Crystal  Symmetry  System  Theory  Remark  Result  observed
Fr2Tl3InCl6  Amm2  -  DFT-PBEsol  without LO-TO splitting  maximum zone-center phonon frequency (no LO-TO splitting) 157 cm^-1  -
monoclinic ordered Sn0.25Ge0.75Se2  C2  -  DFT (r2SCAN)  -  computed E_gap 1.93 eV  -
orthorhombic TiSiC2  Pmn2_1  -  DFT-PBEsol  -  ΔHf -0.10 eV atom⁻¹  -
cubic TaSTe  F-43m  -  hybrid DFT (HSE06)  -  computed E_gap 0.00 eV  -
rhombohedral ordered MgIn0.5Ga1.5O4  R-3m  -  DFT (r2SCAN)  -  V/N 11.0 Å3/atom  -
Ti3Mo2Ni  P4/mmm  -  DFT (r2SCAN)  -  wavenumber of the lowest-lying optical phonon at the Brillouin zone centre (negative if imaginary) 73.57 cm^-1  -
monoclinic In4Al2NSbAs4  Pm  +0.5% [100] uniaxial strain  DFT-PBEsol  -  V/N 24.8 Å3/atom  -
triclinic CrWCl4F2  P-1  -  DFT-PBEsol  -  computed E_gap 0.00 eV  -
Zn6SnO8  Fm-3m  -  DFT-PBEsol  -  single-crystal elastic constant C44 75.97 GPa; isotropic Poisson ratio (VRH) 0.328; aggregate compressional wave velocity VP 5.896 km/s; aggregate shear-wave velocity VS 2.982 km/s; Debye temperature ΘD from the average sound velocity 452.8 K  -
K2CdSiS4  C2  -  SG4  -  electron band mass 0.35 m₀  -
orthorhombic ordered Mg0.5Cd0.5S0.5Te0.5  Pmm2  under biaxial strain of -3% in the (001) plane  DFT-PBEsol  -  energy difference ΔE with respect to the unstrained lattice 7.297 meV/atom; average of the two in-plane principal stresses (tension taken as positive) -1.395 GPa  -
tetragonal Rb2SeI4  I4/mmm  -  DFT-PBEsol  -  V/N 45.1 Å3/atom  -
Pt2Pd3Li  P4/mmm  -  PBEsol+DMFT  -  long-time d-shell moment in the paramagnet (maximum over sites) 0.121 Bohr magnetons; largest equal-time local magnetic moment of any d shell 0.788 Bohr magnetons; quasiparticle mass renormalization 1.062  -
LiAsF6  Fm-3m  on the lattice of LiPF6  hybrid DFT (HSE06)  without LO-TO splitting  maximum zone-center phonon frequency (no LO-TO splitting) 754 cm^-1  unstrained LiAsF6 (R-3): highest zone-centre phonon 712 cm⁻¹ (powder, infrared absorption)
rhombohedral NaZr2SbTe2  R-3m  -  MACE-MPA-0 (machine-learned potential)  without LO-TO splitting  maximum zone-center phonon frequency (no LO-TO splitting) 194 cm^-1  -
orthorhombic CsBaBr3 (cesium barium bromide)  Pnma  -  DFT (r2SCAN)  -  ΔHf -2.45 eV atom⁻¹  -
half-Heusler LiAlSn  -  -  MS2  doubtful: the gap is so narrow that the bands may be inverted  direction-averaged hole mass mh (harmonic mean) 0.132 m₀  -
rhombohedral LaPdAl4Ge2 (lanthanum palladium aluminum germanide)  R-3m  -  DFT-PBEsol  -  single-crystal elastic constant C33 154.6 GPa; single-crystal elastic constant C44 43.44 GPa; isotropic Poisson ratio (VRH) 0.283; aggregate compressional wave velocity VP 5.358 km/s; aggregate shear-wave velocity VS 2.947 km/s; Debye temperature ΘD from the average sound velocity 359.8 K  -
tetragonal TaTe4 (tantalum telluride)  P4/mcc  under uniaxial strain of +1.6% in the [001] direction, other dimensions fixed  optB88-vdW  without LO-TO splitting  maximum zone-center phonon frequency (no LO-TO splitting) 169 cm^-1  -
tetragonal intermetallic RuAl2  I4/mmm  -1.5% [110] uniaxial strain  DFT-PBEsol  without LO-TO splitting  maximum zone-center phonon frequency (no LO-TO splitting) 450 cm^-1  -
rock-salt CaO  Fm-3m  +1.6% biaxial strain in the (111) plane, other dimensions held  N12  -  computed E_gap 3.62 eV  unstrained CaO (Fm-3m): band gap 7.0 eV
tetragonal ordered Mg0.5Hg0.5SnP2  I-4  -  DFT (r2SCAN)  -  wavenumber of the lowest-lying optical phonon at the Brillouin zone centre (negative if imaginary) 52.71 cm^-1; κl,avg (300 K) 4.969 W/m-K; lattice thermal conductivity perpendicular to the c axis at 300 K 5.201 W/m-K; c-axis κ_lat at 300 K 4.505 W/m-K; isotopically pure lattice thermal conductivity κ_pure at 300 K, averaged over x, y and z 5.098 W/m-K  -
IrNiCu  I4mm  -  DFT-PBEsol  -  V/N 12.1 Å3/atom  -
InGaN2  Cm  -  DFT-PBEsol  -  wavenumber of the lowest-lying optical phonon at the Brillouin zone centre (negative if imaginary) 88.72 cm^-1  -
monoclinic intermetallic LuScTiCo3  C2/m  -  PBEsol+DMFT  -  long-time d-shell moment in the paramagnet (maximum over sites) 0.313 Bohr magnetons; largest equal-time local magnetic moment of any d shell 1.606 Bohr magnetons; quasiparticle mass renormalization 1.530  -
chalcopyrite ZnGeAs2  I-42d  -  PBEsol+D3(BJ)  -  V/N 21.8 Å3/atom  volume 22.40 Å³/atom (diffraction)
monoclinic SrLi2GeS2Se2  C2  +2% (001) biaxial strain, out-of-plane dimension fixed  RS-DDH  -  computed E_gap 3.06 eV  -
Mg2Zn3S4Se  I-4m2  -  DFT (r2SCAN)  -  computed Eg^dir 2.962 eV  -
orthorhombic SrCuO2 (strontium copper oxide)  Cmmm  -  DFT (r2SCAN)  -  a 5.523 Å; b 5.525 Å; c-axis length 3.449 Å; volumetric mass density 5.780 g cm⁻³; average nearest-neighbor distance 2.116 Å; mean separation ⟨d⟩ between strontium and its 8 closest neighbors 2.605 Å  SrCuO2 (Cmcm): density 5.32 g/cm³ (single crystal, X-ray density)
hexagonal MgZrAu2Si2 (magnesium zirconium gold silicide)  P-6m2  -  DFT-PBEsol  -  arithmetic mean of the Voigt and Reuss shear moduli 71.19 GPa; polycrystalline Young's modulus (Hill) 179.8 GPa; single-crystal elastic constant C11 256.5 GPa; single-crystal elastic constant C12 112.8 GPa; single-crystal elastic constant C13 66.97 GPa; single-crystal elastic constant C33 169.2 GPa  -
monoclinic Li2ThGeSe3S  Pm  -  hybrid DFT (HSE06)  -  ΔHf -1.31 eV atom⁻¹  -
GeHf2C3  P3m1  -  DFT (r2SCAN)  -  volumetric mass density 8.797 g cm⁻³; average nearest-neighbor distance 2.084 Å; a 3.451 Å; c-axis length 17.05 Å; average nearest-neighbor distance at the 4-coordinate Hf site 2.148 Å  -